HgZnS$_2$ (P3m1) / PBEsol / unit-cell edge length a: 3.944 angstrom / unit-cell parameter c: 6.571 angstrom
cuprite Cu$_2$O / PBE / unit-cell edge length a: 4.294 angstrom / ρ: 6.002 g/cc / mean nearest-neighbor separation: 1.859 angstrom / smallest interatomic separation: 1.859 angstrom [experimental value: a = 4.263 Å, density = 6 g/cm³ (293 to 298 K)]
rhombohedral HfNi2Sb2Sr (R3m) / PBEsol / unit-cell edge length a: 4.322 angstrom / unit-cell parameter c: 23.81 angstrom
Cd4SSe3 (R3m), Au substituting for Cd (site 3 of 4), 25% Au / PBEsol / unit-cell edge length a: 4.206 angstrom / unit-cell parameter c: 41.39 angstrom / average distance from the impurity site to the 4 nearest atoms: 2.522 angstrom / relative change in mean atomic volume: -3.373 %
spinel Co$_3$S$_4$ / PBE / unit-cell edge length a: 9.288 angstrom [experimental value: a = 9.401 Å (linnaeite, spinel type, 298 K, X-ray diffraction)]
Hf$_2$Si$_3$C$_5$ (P3m1), substitutional yttrium impurity at the hafnium site (site 1 of 2), 1 in 8 / r2SCAN / unit-cell edge length a: 3.269 angstrom / unit-cell parameter c: 13.67 angstrom / average distance from the impurity site to the 4 nearest atoms: 2.252 angstrom / relative change in mean atomic volume: 1.056 %
Tl$_2$SnF$_6$ (P$\bar{3}$m1) / PBE / unit-cell edge length a: 6.187 angstrom / unit-cell parameter c: 5.001 angstrom / ρ: 6.426 g/cc / mean nearest-neighbor separation: 2.230 angstrom / mean bond length at the Tl site for 12-fold coordination: 3.135 angstrom [experimental value: a = 6.09, c = 4.878 Å (powder X-ray diffraction)]
In (Im-3m) / r2SCAN / unit-cell edge length a: 3.770 angstrom / ρ: 7.118 g/cc / mean nearest-neighbor separation: 3.265 angstrom / mean bond length at the In site for 8-fold coordination: 3.265 angstrom [experimental value: In (face-centred tetragonal, I4/mmm): density = 7.31 g/cm³ (293 K)]
TiSi (Cmmm) / r2SCAN / unit-cell edge length a: 3.630 angstrom / lattice parameter b: 4.178 angstrom / unit-cell parameter c: 3.805 angstrom
Co$_2$NiAgAl$_4$ (Pmmm), substitutional gold impurity at the cobalt site (site 1 of 2), 12.5% Au / PBEsol / unit-cell edge length a: 2.949 angstrom / lattice parameter b: 5.815 angstrom / unit-cell parameter c: 5.987 angstrom / average distance from the impurity site to the 8 nearest atoms: 2.550 angstrom / relative change in mean atomic volume: 2.483 %
Ta$_4$VC$_5$ (Immm) / PBEsol / unit-cell edge length a: 3.109 angstrom / lattice parameter b: 4.396 angstrom / unit-cell parameter c: 15.50 angstrom / ρ: 13.08 g/cc / mean nearest-neighbor separation: 2.175 angstrom / smallest interatomic separation: 2.149 angstrom
ferroelectric LiNbO$_3$ (R3c), substitutional lead impurity at the lithium site, 1 in 8 / PBE / unit-cell edge length a: 5.335 angstrom / unit-cell parameter c: 13.95 angstrom / average distance from the impurity site to the 6 nearest atoms: 2.522 angstrom / relative change in mean atomic volume: 5.424 %
Sr2CrO4Cl (Pbcm) / r2SCAN / unit-cell edge length a: 6.514 angstrom / lattice parameter b: 7.472 angstrom / unit-cell parameter c: 11.43 angstrom
Mg$_7$ZnO$_8$ (Cmmm), substitutional gold impurity at the magnesium site (site 3 of 3), 7.14% Au / r2SCAN / unit-cell edge length a: 6.050 angstrom / lattice parameter b: 12.10 angstrom / unit-cell parameter c: 4.215 angstrom / average distance from the impurity site to the 6 nearest atoms: 2.282 angstrom / relative change in mean atomic volume: 3.608 %
Cd$_2$SSe (P1) / PBEsol / unit-cell edge length a: 4.213 angstrom / lattice parameter b: 7.300 angstrom / unit-cell parameter c: 11.15 angstrom
RuCu$_2$Al$_6$ (P$\bar{3}$m1), substitutional nickel impurity at the copper site, 1 in 8 / PBEsol / unit-cell edge length a: 4.022 angstrom / unit-cell parameter c: 10.25 angstrom / average distance from the impurity site to the 8 nearest atoms: 2.437 angstrom / relative change in mean atomic volume: -0.533 %
CdSnP$_2$ (R3m), substitutional antimony impurity at the cadmium site, 1 in 7 / PBEsol / unit-cell edge length a: 4.149 angstrom / unit-cell parameter c: 20.81 angstrom / average distance from the impurity site to the 4 nearest atoms: 2.645 angstrom / relative change in mean atomic volume: 2.104 %
lautite (CuAsS) (Pnma) / r2SCAN / unit-cell edge length a: 11.34 angstrom / lattice parameter b: 3.771 angstrom / unit-cell parameter c: 5.409 angstrom [experimental value: a = 11.356, b = 3.754, c = 5.453 Å (diffraction, on the paper's own axes)]
NbSSe, 2D form / PBEsol / unit-cell edge length a: 3.358 angstrom / vertical height h between the lowest and highest atoms: 3.226 angstrom
monoclinic Nb$_6$C$_5$ (C2/m) / PBE / unit-cell edge length a: 5.493 angstrom / lattice parameter b: 9.492 angstrom / unit-cell parameter c: 5.482 angstrom / ρ: 7.619 g/cc / mean nearest-neighbor separation: 2.147 angstrom / angle β between the conventional lattice vectors a and c: 109.7 deg [experimental value: a = 5.447, b = 9.435, c = 5.447 Å (diffraction, on the paper's own axes)]
Si$_5$GeN$_8$ (Pm), substitutional sulfur impurity at the nitrogen site (site 1 of 8), 1 in 16 / PBE / unit-cell edge length a: 7.772 angstrom / lattice parameter b: 2.950 angstrom / unit-cell parameter c: 7.851 angstrom / average distance from the impurity site to the 3 nearest atoms: 2.321 angstrom / relative change in mean atomic volume: 2.879 %
Sb4S3Te3 (P1) / PBE+D3(BJ) / unit-cell edge length a: 4.074 angstrom / lattice parameter b: 7.047 angstrom / unit-cell parameter c: 9.895 angstrom
SbSeI (Pnma) / PBE+D3(BJ) / unit-cell edge length a: 8.628 angstrom / lattice parameter b: 4.110 angstrom / unit-cell parameter c: 10.39 angstrom [experimental value: a = 8.708, b = 4.131, c = 10.422 Å (on the paper's own axes)]
ZrSSe (P3m1) / PBE+D3(BJ) / unit-cell edge length a: 3.686 angstrom / unit-cell parameter c: 5.887 angstrom
GeSSe (Pc) / LDA / unit-cell edge length a: 6.106 angstrom / lattice parameter b: 7.745 angstrom / unit-cell parameter c: 6.129 angstrom / ρ: 4.294 g/cc / mean nearest-neighbor separation: 2.269 angstrom / angle β between the conventional lattice vectors a and c: 101.4 deg [experimental value: GeSSe (α): density = 4 g/cm³]
In2PAs (R3m) / PBE / unit-cell edge length a: 4.291 angstrom / unit-cell parameter c: 21.09 angstrom
Ge$_3$Si$_3$N$_8$ (R3), substitutional gallium impurity at the silicon site, 1 in 6 / PBE / unit-cell edge length a: 9.495 angstrom / unit-cell parameter c: 5.836 angstrom / average distance from the impurity site to the 4 nearest atoms: 1.943 angstrom / relative change in mean atomic volume: 2.212 %
Zn$_5$Se$_4$Te (R3m), substitutional aluminum impurity at the zinc site (site 4 of 5), 6.67% Al / LDA / unit-cell edge length a: 4.040 angstrom / unit-cell parameter c: 49.16 angstrom / average distance from the impurity site to the 4 nearest atoms: 2.434 angstrom / relative change in mean atomic volume: 1.585 %
Ge2Sn3 (C2/m) / PBEsol / unit-cell edge length a: 7.597 angstrom / lattice parameter b: 4.389 angstrom / unit-cell parameter c: 18.25 angstrom
CrBO3 (R-3c), H substituting for O, 1 in 24 / r2SCAN / unit-cell edge length a: 4.594 angstrom / unit-cell parameter c: 14.37 angstrom / mean dopant–nearest-neighbour distance: 1.254 angstrom / relative change in mean atomic volume: 1.057 %
CaIn2Si2 (P4mm) / r2SCAN / unit-cell edge length a: 4.387 angstrom / unit-cell parameter c: 7.240 angstrom
W$_4$MoSi$_{10}$ (Fmmm) / PBEsol / unit-cell edge length a: 4.526 angstrom / lattice parameter b: 7.815 angstrom / unit-cell parameter c: 22.63 angstrom